Relaxed structures from a DFT study of Li on Al's site in Y3Al5O12 (Ia-3d)

They can include metastable forms and reference structures, such as a clean host or a free molecule. Learned potentials proposed many of the starting structures, and made any amorphous part.

A periodic cell (Al19LiO48Y12, charge -1, net moment 1 μB), relaxed in HSE06 with forces of up to 0.18 eV/Å left:
80
Lattice="6.0052 6.0052 -6.0052 6.0052 6.0052 6.0052 6.0052 -6.0052 -6.0052" pbc="T T T"
O 11.661 0.59 -10.233
Al 9.008 -2.997 -9.003
Al 10.532 -0.007 -9.017
O 13.202 2.417 -8.643
O 9.382 1.206 -8.417
Al 11.996 2.997 -7.519
O 8.42 3.351 -7.219
O 7.841 -0.361 -6.6
O 6.602 -4.214 -6.38
O 11.401 1.784 -6.38
O 12.624 4.199 -6.396
Al 9.035 -1.498 -6.01
Al 6.028 0.02 -6.019
Y 9.014 1.506 -5.989
Al 9.016 4.497 -6.016
Y 15.008 4.485 -6.006
O 6.653 1.799 -5.588
O 10.241 -0.364 -5.4
O 7.79 5.614 -5.441
O 13.763 6.331 -5.381
O 8.373 -2.581 -4.808
O 14.409 2.631 -4.799
O 9.65 3.391 -4.789
Y 6.015 -3.012 -4.51
Y 12.023 2.936 -4.516
Al 5.998 3.008 -4.507
O 11.711 5.356 -4.33
O 6.372 -0.6 -4.228
O 12.378 0.6 -4.22
O 9.27 7.277 -3.704
O 8.665 1.215 -3.617
O 15.387 4.79 -3.599
O 4.783 2.4 -3.376
O 7.207 3.583 -3.381
O 13.238 8.413 -3.395
Y 4.494 0.012 -3.048
Al 7.521 -0.002 -3.036
Y 10.511 -0.019 -3.003
Al 9.007 3.025 -2.976
Y 7.616 5.994 -3.021
Y 13.493 6.047 -2.917
Li 10.48 6.084 -2.872
O 13.213 3.623 -2.654
O 4.786 -2.394 -2.648
O 10.809 2.378 -2.642
O 8.648 -1.209 -2.407
O 2.631 1.219 -2.421
O 9.279 4.723 -2.311
O 6.371 0.591 -1.836
O 5.653 5.394 -1.795
O 11.796 6.695 -1.72
Y 6.007 3.02 -1.518
Al 12.008 3.009 -1.511
Y 11.998 8.934 -1.512
O 8.359 2.56 -1.201
O 3.613 3.36 -1.207
O 9.603 8.637 -1.223
O 4.223 -0.37 -0.611
O 10.197 0.347 -0.586
O 7.791 6.379 -0.59
O 11.432 4.218 -0.368
Al 6.01 0.007 -0.106
Y 9.038 4.494 -0.094
Al 8.985 1.478 0.026
Al 6.017 5.992 -0.016
Al 9.011 7.501 -0.011
Al 12.011 11.999 -0.005
Y 3.01 1.502 0.073
O 5.425 1.783 0.333
O 11.39 10.199 0.345
O 6.611 4.209 0.354
O 10.226 6.377 0.596
O 9.61 2.634 1.199
Al 6.008 2.991 1.486
O 8.643 4.797 2.407
O 4.795 3.597 2.618
Al 2.989 2.977 2.97
Al 9.009 3.011 2.989
Al 7.505 6.002 3.004
O 6.358 5.413 4.206

A periodic cell (Al19LiO48Y12, charge -2), relaxed in HSE06 with forces of up to 0.22 eV/Å left:
80
Lattice="6.0052 6.0052 -6.0052 6.0052 6.0052 6.0052 6.0052 -6.0052 -6.0052" pbc="T T T"
O 11.648 0.589 -10.229
Al 9.004 -3.005 -8.996
Al 10.51 0 -9.009
O 13.193 2.416 -8.645
O 9.374 1.221 -8.422
Al 11.996 2.997 -7.512
O 8.41 3.358 -7.219
O 7.826 -0.366 -6.592
O 6.605 -4.216 -6.362
O 11.39 1.812 -6.354
O 12.652 4.205 -6.429
Al 9.023 -1.498 -6.011
Al 12.015 0.013 -6.003
Y 9 1.498 -6.008
Al 9.009 4.497 -6.007
Y 15.009 4.506 -6.005
Al 6.011 5.992 -6.008
Al 12.028 5.981 -5.983
O 6.646 1.799 -5.583
O 10.229 -0.36 -5.399
O 7.785 5.616 -5.428
O 13.831 6.37 -5.419
O 8.367 -2.58 -4.803
O 14.415 2.648 -4.793
O 9.591 3.361 -4.79
Y 6.011 -3.003 -4.508
Al 5.99 3.007 -4.502
Y 11.984 3.099 -4.492
O 11.767 5.309 -4.282
O 6.361 -0.594 -4.211
O 12.374 0.593 -4.212
O 9.252 7.282 -3.701
O 8.652 1.207 -3.598
O 15.378 4.785 -3.591
O 4.785 2.396 -3.364
O 7.188 3.587 -3.37
O 13.235 8.431 -3.394
Y 4.496 0.001 -3.003
Al 7.507 0 -3.004
Y 10.517 -0.001 -3.002
Al 8.992 3.026 -2.979
Y 7.614 6 -3
Li 10.51 6.013 -3.004
Y 13.405 6.005 -3.001
O 4.786 -2.396 -2.644
O 10.795 2.396 -2.625
O 13.234 3.58 -2.613
O 8.651 -1.208 -2.409
O 2.64 1.209 -2.411
O 9.252 4.727 -2.306
O 6.362 0.593 -1.796
O 5.64 5.418 -1.782
O 11.766 6.702 -1.726
Y 6.013 3.005 -1.504
Al 12.009 3.001 -1.496
Y 11.985 8.912 -1.511
O 8.367 2.578 -1.204
O 3.624 3.352 -1.192
O 9.59 8.648 -1.217
O 4.219 -0.379 -0.606
O 10.23 0.36 -0.607
O 7.783 6.397 -0.577
O 11.427 4.219 -0.361
Y 9.035 4.515 -0.1
Al 9.024 1.497 0.004
Al 12.027 6.029 -0.025
Al 9.01 7.513 0.001
Y 3.031 1.492 0.093
O 11.391 10.199 0.348
O 5.423 1.786 0.359
O 6.605 4.215 0.355
O 10.224 6.383 0.605
O 9.628 2.654 1.19
Al 6.005 3.004 1.494
O 8.646 4.796 2.408
O 4.79 3.607 2.624
Al 2.986 2.98 2.978
Al 9.004 3.005 2.989
Al 7.507 6.005 3.002
O 6.369 5.412 4.21

A periodic cell (Al19LiO48Y12, charge -1, net moment 1 μB), relaxed in HSE06:
80
Lattice="6.0052 6.0052 -6.0052 6.0052 6.0052 6.0052 6.0052 -6.0052 -6.0052" pbc="T T T"
O 11.652 0.607 -10.223
Al 10.527 0.003 -9.004
O 13.209 2.418 -8.637
O 9.378 1.213 -8.419
Al 12.001 2.995 -7.511
O 8.403 3.371 -7.219
O 7.758 -0.33 -6.629
O 6.605 -4.212 -6.368
O 11.387 1.807 -6.361
O 12.656 4.204 -6.429
Al 6.014 -5.994 -5.996
Al 8.986 -1.482 -6.037
Al 12.009 0.009 -6.008
Y 9.005 1.517 -6.009
Al 9.009 4.508 -6.004
Y 15.017 4.494 -6.031
Al 12.031 5.982 -5.994
Al 6.007 -0.015 -5.9
O 6.615 1.8 -5.622
O 10.199 -0.354 -5.426
O 7.787 5.627 -5.424
O 13.845 6.363 -5.42
O 8.358 -2.563 -4.812
O 14.419 2.652 -4.798
O 9.596 3.374 -4.788
Y 6.006 -3.026 -4.495
Al 5.986 3.003 -4.498
Y 11.989 3.072 -4.503
O 11.789 5.312 -4.288
O 6.368 -0.599 -4.173
O 12.363 0.591 -4.214
O 9.272 7.288 -3.703
O 8.641 1.21 -3.604
O 15.386 4.792 -3.603
O 4.783 2.389 -3.363
O 7.192 3.583 -3.374
O 13.212 8.387 -3.361
Li 10.455 5.916 -3.169
Y 13.486 5.962 -3.093
Y 4.488 -0.015 -2.964
Al 7.516 0.001 -2.974
Y 10.507 0.021 -3.016
Al 3.001 2.99 -2.995
Al 8.99 3.03 -2.977
Y 7.606 6.015 -2.993
O 4.781 -2.403 -2.638
O 10.796 2.406 -2.624
O 13.236 3.594 -2.62
O 8.663 -1.212 -2.394
O 2.634 1.205 -2.415
O 9.263 4.737 -2.308
O 6.367 0.597 -1.781
O 5.65 5.409 -1.784
O 11.729 6.653 -1.674
Y 6.009 3.006 -1.501
Al 12.011 3.013 -1.494
Y 12.021 9.07 -1.499
O 8.369 2.581 -1.204
O 3.605 3.367 -1.206
O 9.645 8.617 -1.223
O 4.221 -0.374 -0.602
O 10.239 0.362 -0.613
O 7.786 6.397 -0.573
O 11.431 4.221 -0.34
Y 9.015 4.507 -0.079
Al 9.032 1.496 -0.003
Al 9.014 7.511 0.005
Y 3.025 1.507 0.082
O 5.422 1.782 0.361
O 6.603 4.212 0.364
O 11.398 10.223 0.369
O 10.226 6.374 0.606
O 9.616 2.645 1.198
Al 6.004 2.993 1.499
O 8.633 4.783 2.413
O 4.801 3.622 2.629
Al 2.998 2.982 2.97
Al 9.005 2.994 2.99
Al 7.503 6.004 2.993
O 6.369 5.402 4.212

A periodic cell (Al19LiO48Y12), relaxed in HSE06:
80
Lattice="6.0052 6.0052 -6.0052 6.0052 6.0052 6.0052 6.0052 -6.0052 -6.0052" pbc="T T T"
O 11.66 0.592 -10.212
Al 10.515 -0.007 -9.004
Al 9.01 2.993 -9.005
O 13.226 2.406 -8.64
O 9.369 1.201 -8.406
Al 12.003 2.987 -7.505
O 8.411 3.358 -7.208
O 7.803 -0.372 -6.59
O 6.613 -4.216 -6.364
O 11.405 1.788 -6.363
O 12.64 4.203 -6.404
Al 9.025 -1.505 -6.01
Al 6.016 -0.008 -5.974
Y 9.015 1.497 -6.006
Al 9.018 4.495 -5.995
Y 15.021 4.494 -5.996
Al 6.013 5.997 -5.998
O 6.634 1.786 -5.599
O 10.229 -0.367 -5.406
O 7.797 5.62 -5.403
O 13.809 6.362 -5.412
O 8.385 -2.601 -4.794
O 14.417 2.632 -4.795
O 9.626 3.362 -4.783
Y 6.01 -3.016 -4.5
Al 5.998 3.003 -4.498
Y 12.018 3.003 -4.498
O 11.748 5.346 -4.294
O 6.369 -0.618 -4.2
O 12.38 0.59 -4.212
O 9.278 7.287 -3.672
O 8.654 1.196 -3.609
O 15.375 4.789 -3.597
O 4.796 2.398 -3.362
O 7.221 3.584 -3.363
O 13.231 8.4 -3.374
Al 9.011 -2.987 -3.003
Y 4.501 -0.007 -2.999
Al 7.512 -0.007 -2.999
Y 10.52 -0.008 -2.999
Al 3.005 2.997 -2.998
Al 9.01 2.973 -2.993
Y 7.568 5.996 -2.998
Li 10.492 5.99 -2.994
Y 13.467 5.999 -3
O 4.795 -2.413 -2.636
O 10.808 2.383 -2.632
O 13.23 3.597 -2.625
O 8.654 -1.21 -2.387
O 2.641 1.208 -2.406
O 9.279 4.71 -2.325
O 6.368 0.603 -1.797
O 5.655 5.397 -1.791
O 11.749 6.65 -1.706
Y 6.01 3.001 -1.496
Al 12.013 2.999 -1.497
Y 12.019 8.992 -1.501
O 8.384 2.586 -1.202
O 3.617 3.355 -1.204
O 9.625 8.634 -1.214
O 4.219 -0.375 -0.605
O 10.231 0.352 -0.592
O 7.795 6.377 -0.596
O 11.403 4.21 -0.364
Al 6.018 -0.007 -0.024
Y 3.007 1.493 0.026
Al 9.025 1.489 0.012
Y 9.009 4.499 -0.02
Al 6.013 5.999 0
Al 9.018 7.5 -0.003
O 5.398 1.78 0.372
O 6.613 4.202 0.367
O 11.407 10.207 0.364
O 10.224 6.365 0.613
O 9.623 2.635 1.21
Al 6.008 2.992 1.504
O 8.647 4.783 2.413
O 4.803 3.607 2.64
Al 7.511 5.998 3.006
O 6.376 5.401 4.22

A periodic cell (Al19LiO48Y12, net moment 2 μB), relaxed in HSE06 with forces of up to 0.11 eV/Å left:
80
Lattice="6.0052 6.0052 -6.0052 6.0052 6.0052 6.0052 6.0052 -6.0052 -6.0052" pbc="T T T"
O 11.653 0.597 -10.209
Al 10.51 0.001 -9.005
Al 9.019 2.986 -9.012
O 13.289 2.357 -8.671
O 9.37 1.206 -8.407
Al 12.051 2.959 -7.523
O 8.414 3.376 -7.207
O 7.765 -0.341 -6.623
O 6.616 -4.22 -6.375
O 11.417 1.788 -6.367
O 12.669 4.189 -6.44
Al 8.996 -1.486 -6.03
Y 9.01 1.513 -6.01
Al 9.02 4.51 -5.986
Y 15.02 4.501 -6.002
Al 6.012 6.007 -5.981
Al 12.02 5.967 -5.988
Al 6.017 -0.024 -5.905
O 6.619 1.793 -5.619
O 10.207 -0.358 -5.415
O 7.815 5.652 -5.369
O 13.828 6.366 -5.414
O 8.39 -2.599 -4.809
O 14.425 2.636 -4.798
O 9.603 3.367 -4.78
Y 6.01 -3.037 -4.507
Al 5.98 2.986 -4.494
Y 12.009 3.056 -4.51
O 11.778 5.303 -4.28
O 6.379 -0.606 -4.169
O 12.371 0.584 -4.205
O 9.388 7.33 -3.668
O 8.644 1.217 -3.601
O 15.378 4.792 -3.615
O 4.78 2.374 -3.358
O 7.178 3.577 -3.362
O 13.216 8.392 -3.351
Li 10.48 5.765 -3.096
Y 13.484 5.967 -3.087
Al 9.02 -2.91 -3.002
Y 4.5 -0.033 -2.98
Al 7.51 0.026 -2.969
Y 10.519 0.049 -2.99
Al 8.989 3.01 -2.972
Y 7.526 5.91 -2.945
O 4.826 -2.436 -2.641
O 10.801 2.402 -2.626
O 13.241 3.591 -2.624
O 8.659 -1.185 -2.389
O 2.64 1.199 -2.398
O 9.233 4.722 -2.305
O 6.357 0.608 -1.767
O 5.646 5.391 -1.792
O 11.719 6.653 -1.677
Y 6.008 2.977 -1.486
Al 12.016 3.01 -1.5
Y 12.045 9.072 -1.488
O 8.37 2.573 -1.197
O 3.605 3.375 -1.222
O 9.642 8.635 -1.218
O 4.213 -0.368 -0.613
O 10.242 0.357 -0.599
O 7.787 6.378 -0.58
O 11.433 4.207 -0.338
Y 2.98 1.514 -0.06
Y 9.019 4.49 -0.056
Al 9.03 1.49 0.007
Al 6.005 6.002 0.014
Al 9.017 7.502 -0.004
O 5.361 1.768 0.409
O 6.6 4.197 0.365
O 11.414 10.218 0.377
O 10.23 6.366 0.597
O 9.625 2.636 1.206
Al 6.006 2.991 1.511
O 8.652 4.777 2.422
O 4.802 3.617 2.644
Al 7.512 5.991 2.999
Al 9.009 8.999 2.991
O 6.386 5.402 4.23

A periodic cell (Al19LiO48Y12, charge +4), relaxed in HSE06 with forces of up to 0.26 eV/Å left:
80
Lattice="6.0052 6.0052 -6.0052 6.0052 6.0052 6.0052 6.0052 -6.0052 -6.0052" pbc="T T T"
O 11.631 0.64 -10.206
Al 10.489 0 -9.017
Al 9.007 2.977 -8.935
O 13.28 2.392 -8.66
O 9.348 1.183 -8.365
Al 12.027 3.015 -7.503
O 8.386 3.384 -7.177
O 7.729 -0.379 -6.577
O 6.589 -4.184 -6.408
O 11.444 1.755 -6.414
O 12.548 4.252 -6.313
Al 8.996 -1.519 -5.994
Al 11.962 -0.018 -6.035
Y 9.012 1.5 -6.044
Al 9.002 4.525 -5.955
Y 15.014 4.517 -5.978
Al 6.102 -0.063 -5.744
O 6.529 1.744 -5.705
O 10.194 -0.363 -5.415
O 7.817 5.726 -5.353
O 13.766 6.41 -5.43
O 8.479 -2.733 -4.76
O 14.418 2.598 -4.846
O 9.606 3.339 -4.78
Y 5.955 -3.051 -4.513
Y 12.022 2.885 -4.528
Al 6.012 2.999 -4.521
O 12.377 0.586 -4.238
O 11.58 5.481 -4.223
O 6.364 -0.681 -4.103
O 8.602 1.15 -3.655
O 15.375 4.809 -3.665
O 4.8 2.394 -3.391
O 7.275 3.619 -3.378
O 10.745 6.322 -3.44
O 13.209 8.428 -3.362
Al 8.96 2.811 -3.09
Al 15.013 3.02 -3.068
Y 13.583 6.007 -3.051
Y 10.513 0.009 -3.007
O 9.652 5.612 -3.035
Y 7.396 6.008 -3.028
Al 8.942 -2.769 -2.93
Y 4.483 -0.017 -2.936
Al 7.48 0.021 -2.944
O 10.758 2.435 -2.658
O 13.199 3.636 -2.716
O 4.793 -2.425 -2.625
O 2.625 1.241 -2.439
O 8.616 -1.132 -2.309
O 11.487 6.641 -2.259
O 6.353 0.689 -1.797
O 5.627 5.372 -1.826
Y 5.953 3.037 -1.512
Al 12.008 3.032 -1.543
Y 12.033 9.131 -1.511
Li 10.406 5.466 -1.392
O 3.567 3.415 -1.268
O 9.596 8.624 -1.285
O 8.482 2.781 -1.236
O 7.836 6.269 -0.692
O 4.187 -0.344 -0.633
O 10.214 0.385 -0.609
O 11.399 4.271 -0.423
Y 2.927 1.523 -0.211
Al 5.989 0.077 -0.095
Al 9.001 7.483 -0.075
Al 11.99 0.031 -0.001
Al 9.012 1.531 -0.03
Y 8.757 4.448 0.338
O 5.31 1.793 0.368
O 6.531 4.204 0.399
O 11.435 10.248 0.378
O 10.229 6.291 0.45
O 9.595 2.605 1.26
Al 5.934 2.97 1.522
O 8.626 4.797 2.492
O 4.735 3.604 2.656
Al 7.481 6.033 3.02
O 6.358 5.425 4.223

A periodic cell (Al19LiO48Y12, charge +3, net moment 1 μB), relaxed in HSE06 with forces of up to 0.30 eV/Å left:
80
Lattice="6.0052 6.0052 -6.0052 6.0052 6.0052 6.0052 6.0052 -6.0052 -6.0052" pbc="T T T"
O 11.626 0.643 -10.204
Al 10.469 0.016 -9.015
Al 8.998 2.997 -8.972
O 13.292 2.394 -8.664
O 9.324 1.203 -8.387
Al 12.029 3.009 -7.518
O 8.377 3.396 -7.212
O 7.734 -0.367 -6.535
O 6.601 -4.191 -6.386
O 11.441 1.762 -6.419
O 12.567 4.247 -6.35
Al 8.996 -1.515 -5.981
Al 11.974 -0.012 -6.019
Y 9 1.502 -6.048
Al 8.996 4.523 -5.985
Y 15.008 4.523 -5.988
Al 6.047 0.041 -5.803
O 6.626 1.819 -5.553
O 10.195 -0.361 -5.403
O 13.732 6.412 -5.44
O 7.819 5.713 -5.348
O 8.486 -2.734 -4.753
O 14.405 2.634 -4.843
O 9.608 3.32 -4.843
Y 5.968 -3.024 -4.516
Y 12.006 2.919 -4.54
Al 6 3.057 -4.475
O 12.366 0.601 -4.232
O 11.459 5.386 -4.194
O 6.365 -0.648 -4.148
O 15.338 4.838 -3.666
O 10.298 6.003 -3.672
O 8.631 1.203 -3.618
O 4.776 2.447 -3.364
O 13.193 8.428 -3.383
O 7.245 3.654 -3.344
Al 8.986 2.922 -3.107
Al 14.992 3.05 -3.052
Y 13.517 6.079 -3.132
Y 4.479 0.021 -2.993
Y 10.51 0.038 -2.994
Al 7.48 0.056 -2.979
Y 7.404 6.002 -2.99
Al 8.959 -2.765 -2.931
O 9.506 5.094 -2.895
O 10.777 2.434 -2.668
O 13.18 3.659 -2.697
O 4.799 -2.425 -2.645
O 2.609 1.251 -2.438
O 8.609 -1.122 -2.33
Li 10.881 5.277 -1.856
O 6.343 0.686 -1.804
O 5.613 5.387 -1.82
O 11.915 6.702 -1.642
Y 5.966 3.04 -1.497
Al 12.016 2.994 -1.533
Y 12.056 9.093 -1.476
O 3.553 3.418 -1.253
O 9.611 8.598 -1.288
O 8.477 2.783 -1.245
O 4.181 -0.352 -0.665
O 7.813 6.309 -0.661
O 10.2 0.397 -0.601
O 11.357 4.247 -0.433
Y 2.949 1.512 -0.19
Al 5.952 0.045 -0.1
Al 11.989 0.031 0.01
Al 8.989 1.545 -0.04
Al 8.999 7.495 -0.046
Y 8.878 4.498 0.223
O 5.305 1.784 0.379
O 6.558 4.209 0.388
O 11.406 10.26 0.379
O 10.214 6.359 0.587
O 9.583 2.618 1.24
Al 5.932 2.99 1.515
O 8.629 4.802 2.438
O 4.745 3.608 2.67
Al 7.483 6.024 3.005
O 6.362 5.439 4.228

A periodic cell (Al19LiO48Y12, charge +1, net moment 1 μB), relaxed in DD-RSH-CAM with forces of up to 0.21 eV/Å left:
80
Lattice="6.0052 6.0052 -6.0052 6.0052 6.0052 6.0052 6.0052 -6.0052 -6.0052" pbc="T T T"
Al 12.005 0.001 -11.992
O 11.66 0.596 -10.206
Al 10.502 0.016 -9.012
O 13.292 2.429 -8.654
O 9.352 1.207 -8.405
Al 12.023 3 -7.509
O 8.422 3.366 -7.195
O 7.851 -0.398 -6.51
O 6.609 -4.189 -6.391
O 11.428 1.767 -6.398
O 12.527 4.227 -6.318
Al 6.063 0.025 -5.984
Y 9 1.509 -5.971
Al 9.026 4.514 -5.996
Al 9.053 -1.527 -5.95
Y 15.013 4.514 -5.937
O 6.641 1.804 -5.551
O 10.242 -0.37 -5.369
O 7.836 5.687 -5.373
O 13.725 6.335 -5.389
O 14.411 2.639 -4.809
O 9.647 3.406 -4.774
O 8.526 -2.755 -4.745
Y 5.983 -3.024 -4.522
Y 12.015 2.853 -4.521
Al 5.977 3.017 -4.5
O 11.342 5.733 -4.274
O 6.387 -0.615 -4.219
O 12.367 0.601 -4.196
O 10.248 6.381 -4.053
O 8.662 1.25 -3.606
O 15.37 4.819 -3.61
O 4.76 2.433 -3.372
O 7.176 3.6 -3.375
O 13.217 8.448 -3.391
Y 4.491 0.018 -3.086
Al 3.003 -2.989 -2.99
Al 7.494 0.08 -3.049
Al 8.973 3.016 -2.963
Al 15.002 3.048 -3.032
Al 8.955 -2.749 -2.921
Y 10.517 0.075 -2.939
Y 7.495 5.896 -2.942
Y 13.502 6.086 -2.937
O 4.819 -2.441 -2.654
O 13.15 3.68 -2.713
O 10.798 2.407 -2.628
O 8.618 -1.094 -2.373
O 2.604 1.247 -2.446
Li 10.63 5.634 -2.356
O 9.154 4.694 -2.247
O 6.34 0.622 -1.861
O 5.636 5.403 -1.805
O 11.86 6.699 -1.673
Y 5.992 3.034 -1.512
Al 12.01 3.031 -1.515
Y 12.019 8.935 -1.493
O 8.339 2.551 -1.182
O 3.55 3.397 -1.238
O 9.545 8.643 -1.25
O 4.195 -0.351 -0.687
O 7.768 6.383 -0.577
O 10.195 0.366 -0.539
O 11.417 4.235 -0.389
Al 5.992 0.057 -0.164
Y 2.977 1.49 -0.188
Al 8.956 1.482 0.043
Y 8.967 4.477 -0.007
Al 5.996 5.99 0.006
Al 8.997 7.499 -0.014
O 5.413 1.836 0.285
O 6.576 4.23 0.374
O 11.407 10.216 0.351
O 10.213 6.373 0.576
O 9.588 2.628 1.221
Al 5.978 3.006 1.49
O 8.646 4.805 2.439
O 4.753 3.538 2.658
Al 7.498 5.996 3.013
O 6.366 5.446 4.234

A periodic cell (Al19LiO48Y12, charge -1, net moment 1 μB), relaxed in DD-RSH-CAM with forces of up to 0.19 eV/Å left:
80
Lattice="6.0052 6.0052 -6.0052 6.0052 6.0052 6.0052 6.0052 -6.0052 -6.0052" pbc="T T T"
O 11.661 0.577 -10.233
Al 9.01 -2.997 -9.002
Al 10.534 -0.006 -9.018
O 13.194 2.441 -8.649
O 9.384 1.206 -8.431
Al 11.994 3.002 -7.522
O 8.435 3.347 -7.215
O 7.851 -0.356 -6.588
O 6.59 -4.209 -6.375
O 11.417 1.786 -6.382
O 12.61 4.196 -6.393
Al 9.038 -1.497 -6.011
Al 6.033 0.023 -6.022
Y 9.016 1.508 -5.979
Al 9.019 4.499 -6.019
Y 15.013 4.485 -6.01
O 6.642 1.801 -5.588
O 7.794 5.616 -5.456
O 10.242 -0.362 -5.412
O 13.768 6.327 -5.4
O 8.387 -2.581 -4.813
O 14.423 2.633 -4.803
O 9.632 3.388 -4.793
Y 6.014 -3.009 -4.515
Y 12.03 2.922 -4.516
Al 5.999 3.006 -4.507
O 11.71 5.361 -4.336
O 6.368 -0.587 -4.231
O 12.375 0.589 -4.218
O 9.247 7.282 -3.697
O 8.667 1.203 -3.605
O 15.386 4.792 -3.581
O 4.786 2.414 -3.373
O 7.202 3.566 -3.378
O 13.237 8.426 -3.388
Y 4.489 0.015 -3.056
Al 7.516 -0.006 -3.038
Y 10.511 -0.023 -2.997
Al 9.003 3.017 -2.978
Y 7.606 5.994 -3.019
Y 13.505 6.05 -2.908
Li 10.465 6.089 -2.852
O 4.786 -2.405 -2.655
O 13.212 3.611 -2.659
O 10.814 2.394 -2.641
O 8.648 -1.207 -2.423
O 2.633 1.218 -2.441
O 9.254 4.71 -2.313
O 6.366 0.577 -1.841
O 5.653 5.408 -1.796
O 11.81 6.689 -1.717
Y 6.008 3.025 -1.517
Al 12.014 3.012 -1.509
Y 11.99 8.929 -1.507
O 8.373 2.558 -1.199
O 3.602 3.357 -1.203
O 9.586 8.637 -1.222
O 4.227 -0.366 -0.592
O 10.199 0.347 -0.57
O 7.793 6.379 -0.574
O 11.443 4.22 -0.37
Al 6.019 0.007 -0.118
Y 9.036 4.496 -0.097
Al 8.985 1.476 0.026
Al 6.017 5.989 -0.018
Al 9.012 7.5 -0.01
Al 12.013 12 -0.005
Y 3.017 1.499 0.078
O 5.445 1.782 0.33
O 11.404 10.197 0.345
O 6.594 4.206 0.352
O 10.226 6.375 0.581
O 9.597 2.638 1.195
Al 6.011 2.989 1.486
O 8.643 4.801 2.428
O 4.799 3.581 2.619
Al 2.984 2.977 2.967
Al 9.009 3.016 2.988
Al 7.504 6.005 3.005
O 6.357 5.431 4.205

A periodic cell (Al19LiO48Y12, charge -2), relaxed in DD-RSH-CAM with forces of up to 0.14 eV/Å left:
80
Lattice="6.0052 6.0052 -6.0052 6.0052 6.0052 6.0052 6.0052 -6.0052 -6.0052" pbc="T T T"
O 11.643 0.574 -10.229
Al 9.002 -3.005 -8.997
Al 10.509 0 -9.008
O 13.186 2.436 -8.649
O 9.374 1.221 -8.434
Al 11.994 2.998 -7.514
O 8.425 3.351 -7.214
O 7.833 -0.36 -6.573
O 6.588 -4.21 -6.355
O 11.404 1.814 -6.355
O 12.64 4.2 -6.43
Al 9.025 -1.495 -6.011
Al 6.03 0.028 -6.026
Al 12.017 0.012 -6.005
Y 9.008 1.503 -6.003
Al 9.006 4.498 -6.009
Y 15.011 4.502 -6.008
Al 6.011 5.993 -6.008
Al 12.035 5.977 -5.987
O 6.635 1.806 -5.584
O 10.23 -0.358 -5.412
O 7.789 5.621 -5.439
O 13.839 6.365 -5.44
O 8.38 -2.58 -4.809
O 14.431 2.653 -4.798
O 9.577 3.37 -4.787
Y 6.007 -3.002 -4.504
Al 5.989 3.007 -4.498
Y 11.979 3.101 -4.501
O 11.795 5.312 -4.293
O 6.361 -0.582 -4.207
O 12.371 0.572 -4.211
O 9.227 7.294 -3.696
O 8.653 1.204 -3.586
O 15.38 4.784 -3.578
O 4.785 2.408 -3.36
O 7.18 3.57 -3.362
O 13.229 8.441 -3.387
Al 8.984 -3.023 -3.032
Y 4.492 -0.001 -3.004
Al 7.507 -0.001 -3.003
Y 10.521 0 -3.004
Al 8.984 3.023 -2.975
Y 7.593 6.008 -3.005
Li 10.511 6.01 -3.003
Y 13.427 6.005 -3.005
O 4.784 -2.408 -2.646
O 10.796 2.418 -2.627
O 13.229 3.57 -2.621
O 8.655 -1.204 -2.421
O 2.642 1.208 -2.431
O 9.223 4.716 -2.309
O 6.36 0.581 -1.8
O 5.64 5.43 -1.783
O 11.795 6.698 -1.715
Y 6.006 3 -1.5
Al 12.014 2.999 -1.497
Y 11.98 8.911 -1.509
O 8.379 2.58 -1.198
O 3.61 3.351 -1.189
O 9.578 8.641 -1.22
O 4.217 -0.377 -0.587
O 10.229 0.357 -0.595
O 7.79 6.387 -0.568
O 11.442 4.221 -0.367
Y 9.041 4.51 -0.097
Al 9.025 1.495 0.003
Al 9.005 7.512 0.002
Y 3.034 1.494 0.098
O 6.589 4.21 0.348
O 11.403 10.195 0.348
O 5.436 1.783 0.366
O 10.223 6.383 0.584
O 9.616 2.654 1.187
Al 6.009 3.006 1.495
O 8.647 4.797 2.43
O 4.792 3.588 2.625
Al 9.003 3.004 2.99
Al 7.507 6.005 3.002
O 6.365 5.433 4.209
